First-principles data

[r2SCAN+D4] C10H6O6 [C2/c], at 3 GPa: atomic volume = 8.6 Å³/atom; vs experiment: C10H6O6 (C2/c) at ambient pressure: volume 10.47 Å³/atom (296 K, diffraction)
[MS2] triniobium aluminide [P4/mmm, tetragonal]: density of states N(E) averaged over approximately E_F ± 0.2 eV = 0.683 states/eV per atom
[PET-OMat-S (machine-learned potential)] Al₆Cu₃Ru [P3m1, trigonal] (remark: without LO-TO splitting): highest optical phonon frequency at Γ = 375 cm-1
[mBJ] ordered CdSe₀.₇₅Te₀.₂₅ [Cm, monoclinic], +2.4% biaxial strain in the (100) plane: electron band mass = 0.17 m₀
[PET-OMat-S (machine-learned potential)] Bi₂VZr₃Nb₃ [P6̄2m, hexagonal]: Voigt–Reuss–Hill shear modulus = 41.39 GPa, Young's modulus (Voigt–Reuss–Hill average) = 109.9 GPa, c11 = 166.3 GPa, c12 = 95.45 GPa, c13 = 80.20 GPa, c33 = 128.4 GPa
[SOGGA11] Fe₂CaSi₂ [I4/mmm, tetragonal], -3% uniaxial strain along [001]: magnetic moment per atom = 0.00 μB/atom
[PBEsol] hexagonal tantalum heminitride [P3̄1m, trigonal], -0.75% biaxial strain in the (0001) plane: calculated energy gap = 0.00 eV; vs experiment: unstrained Ta2N (phase not stated): band gap 0 eV (metallic, no gap)
[PBEsol] strontium aluminum tantalate [P4/mmm, tetragonal], started as P4/mmm (form 1): atomic volume = 11.9 Å³/atom
[HSE06+D3] Tilden's reagent [Pnma, orthorhombic], at 1 GPa: calculated energy gap = 2.68 eV
[r2SCAN] NiCoFe₂B₄ [Amm2, orthorhombic], -1% biaxial strain in the (010) plane: density of states N(E) averaged over approximately E_F ± 0.2 eV = 0.327 states/eV per atom, DOS spin polarization near E_F = 23.46 %, maximum local spin moment = 1.272 μB
[HSE06+D3] C₄O₂Se₄ [P2₁/c, monoclinic]: D_calc = 3.220 g/cm^3, average distance from each atom to its closest neighbor = 1.500 Å, unit-cell parameter a = 4.192 Å, unit-cell edge length b = 12.20 Å, c-axis length = 8.027 Å, interaxial angle β in the conventional cell = 95.96 degrees
[vdW-DF-C09] HgLi₂SiS₃Se [Cc, monoclinic]: directionally averaged hole effective mass (harmonic mean) = 0.870 m₀